{"formula": "Ga3IrU2", "sg": "Pmma", "xc": "PBE", "net magnetic moment [μB/atom]": 0.7}
{"formula": "F8ReSn", "sg": "P4/mmm", "xc": "r²SCAN", "volume [Å³/atom]": 13}
{"formula": "LaBe2H7", "sg": "R-3", "xc": "HSE06", "calculated least direct gap [eV]": 4.26}
{"formula": "nadorite (ClO2PbSb)", "xc": "PBE", "formation energy [eV/atom]": -1.3}
{"formula": "δ-titanium(II) hydride", "sg": "Fm-3m", "xc": "r²SCAN", "remark": "the magnetic order is undecided", "largest atomic moment [μB]": 0.16, "magnetisation [T]": 0.14, "size of the spin polarisation at Fermi level [%]": 13, "lead of parallel spins over the best other order [meV per magnetic atom]": 2}
{"formula": "Zn2NI", "sg": "I-42d", "xc": "r²SCAN", "net magnetic moment [μB/atom]": 0.0}
{"formula": "Ca2ZnAs2", "sg": "Ibam", "xc": "PBE", "density [g/cm³]": 4.07, "cohesive energy [eV/atom]": 3.12}
{"formula": "gadolinium oxyselenide", "sg": "P-3m1", "measured": "band gap = 3.6 eV (powder)", "xc": "r²SCAN", "calculated least direct gap [eV]": 2.62}